Crystal	Space group	Case	Theory	Remark	Result	expt.
HgZnSe2	P3m1	-	Stillinger-Weber (force field)	-	single-crystal elastic constant C44 17.41 GPa; polycrystalline Poisson's ratio ν (Hill average) 0.331; polycrystalline longitudinal elastic wave velocity v_l 3.573 km s⁻¹; transverse elastic wave velocity in the polycrystal 1.797 km s⁻¹; Debye temperature (elastic) 204.4 K	-
B1 strontium oxide	-	-	B3LYP	-	computed E_gap 5.2 eV	band gap = 6.1 eV (rocksalt, powder, O K-edge XES and XAS)
PtAgCu2	I-4m2, #119	-	DFT (LDA)	-	computed E_gap 0.0 eV	-
ZrSiC2	P3m1	-	DFT (LDA)	-	computed E_gap 0.9 eV	-
HfNbSi2	P4/mmm, #123	-	DFT-PBEsol	-	min. optical phonon freq. at Γ (imag. as negative) 80.65 1/cm; 300 K lattice-scattering resistivity in the basal plane 62.55 μΩ cm; c-axis electron-phonon resistivity at 300 K 46.60 μΩ cm; λ_ep 0.984; mean free path l_e of conduction electrons at 300 K 2.370 nm	-
PdTe2 (palladium ditelluride)	P-3m1, #164	+2.4% (0001) biaxial strain	DFT-PBE	-	min. optical phonon freq. at Γ (imag. as negative) 69.31 1/cm	-
LiBSiO4	I-4, #82	at 15 GPa	HSEsol	-	computed E_g (direct) 9.683 eV	-
beta-yttrium pyrosilicate	C2/m, #12	-	DFT-PBEsol	-	unit-cell parameter a 6.854 Å; lattice constant b 8.966 Å; unit-cell parameter c 4.740 Å; ρ 4.030 g/cm^3; mean nearest-neighbor separation 1.746 Å; cell angle beta (conventional cell) 101.8 °	a = 6.875, b = 8.97, c = 4.721 Å (powder diffraction, on the paper's own axes), density = 4.05 g/cm³ (keiviite, monoclinic, thortveitite group)
TaGeSi	P4/nmm, #129	-	PET-OMat-S (machine-learned potential)	-	E_f -0.3 eV/atom	-
YScP2O8	I-4m2	-	DFT-PBE	-	polycrystalline longitudinal elastic wave velocity v_l 7.627 km s⁻¹; transverse elastic wave velocity in the polycrystal 4.124 km s⁻¹; Debye temperature (elastic) 605.8 K	-
w-aluminum nitride	-	-1% (0001) biaxial strain	DFT-HSE06	-	computed E_gap 5.7 eV	unstrained AlN (hexagonal, P63mc): band gap = 5.9 eV (293 K)
TaTiW2	P4/mmm, #123	-	DFT-r2SCAN	-	ρ_0λ averaged over transport directions 4.802 10⁻¹⁶ Ω m²; ρλ perpendicular to the c-axis 4.896 10⁻¹⁶ Ω m²; bulk resistivity × MFP, c direction 4.625 10⁻¹⁶ Ω m²; polycrystalline Poisson's ratio ν (Hill average) 0.371; polycrystalline longitudinal elastic wave velocity v_l 4.565 km s⁻¹; transverse elastic wave velocity in the polycrystal 2.070 km s⁻¹	-
HfZrBSi	P4/mmm, #123	-	DFT-PBEsol	-	DOS near E_F (about ±0.2 eV) 0.387 states/eV per atom; average v_F 6.765 10⁵ m/s; shear modulus (VRH average) 72.57 GPa; Hill Young's modulus E_H 186.1 GPa; single-crystal elastic constant C11 233.6 GPa; single-crystal elastic constant C12 153.6 GPa	-
Li2AuGa	F-43m	-	DFT-PBEsol	-	DOS near E_F (about ±0.2 eV) 0.295 states/eV per atom; average v_F 10.38 10⁵ m/s; shear modulus (VRH average) 32.00 GPa; Hill Young's modulus E_H 83.35 GPa; single-crystal elastic constant C11 86.52 GPa; single-crystal elastic constant C12 62.16 GPa	-
epsilon-zirconium dihydride	-	uniaxially strained by -1.2% along [100]	DFT-r2SCAN	-	ρ(300 K) 16 μΩ cm	-
Li3Au	Fm-3m, #225	-	PET-OMAD-S (machine-learned potential)	-	V/N 15 Å³/atom	volume = 15.64 Å³/atom (diffraction)
α-GeTe	R3m	+0.75% biaxial strain in the (0001) plane	rSCAN	-	E_strained − E_unstrained 0.841 meV per atom; mean in-plane stress (negative in compression) 0.683 GPa	-
AlMo	Cmmm	-	DFT-r2SCAN	-	V/N 15 Å³/atom	-
Al2PAs	P-4m2, #115	+4.5% (001) biaxial strain	GW (G₀W₀@PBEsol)	-	computed E_gap 1.6 eV	-
HgAs2O6	P-31m, #162	-	HSE06@PBE	-	computed E_g (direct) 3.257 eV	-
LiF	Fm-3m	+1% uniaxial strain along [001]	DFT-PBE	-	V/N 9 Å³/atom	unstrained LiF (Fm-3m): volume = 8.17 Å³/atom (diffraction)
PtCoO2	R-3m, #166	-	DFT-r2SCAN	-	V/N 10 Å³/atom	-
CaC2-type yttrium dicarbide	-	-	DFT-PBEsol	-	bulk modulus 124 GPa	-
half-Heusler ScPdSb	-	-	DFT-PBEsol	-	polycrystalline Poisson's ratio ν (Hill average) 0.301; polycrystalline longitudinal elastic wave velocity v_l 4.971 km s⁻¹; transverse elastic wave velocity in the polycrystal 2.653 km s⁻¹; Debye temperature (elastic) 320.9 K	-
alpha-titanium	-	at 3 GPa	DFT-r2SCAN	doubtful	average v_F 3.068 10⁵ m/s	-
VZr2N3	I4/mmm, #139	lattice parameters set to HfZr2N3 values	DFT-r2SCAN	-	net magnetization 0.4 μB/atom	-
antifluorite sodium oxide	-	at 5 GPa	PBE+D3(BJ)	doubtful	m_h* (harmonic average over directions) 5.474 mₑ	-
SrLa3	Pm-3m, #221	-	PET-OMAD-S (machine-learned potential)	-	V/N 37 Å³/atom	-
C (carbon)	Fd-3m, #227	-	PBE+D2	-	m_h* (harmonic average over directions) 0.346 mₑ	hole mass = 1.1 m_e (diamond, 300 K)
PtCu2Al	Fm-3m	-	EAM (force field)	doubtful: the cell is unstable against strain in DFT	bulk modulus 136 GPa	-
Be (beryllium)	P63/mmc, #194	-	DFT-PBEsol	doubtful	300 K lattice-scattering resistivity in the basal plane 3.201 μΩ cm; c-axis electron-phonon resistivity at 300 K 4.203 μΩ cm; λ_ep 0.170	resistivity = 3.12 μΩ cm (in the basal plane, 298 K), resistivity = 3.58 μΩ cm (single crystal, along c, at normal temperature), electron–phonon coupling constant = 0.24 (empirical value)
Ti2AlN	P63/mmc, #194	-	WC	-	V/N 13 Å³/atom	-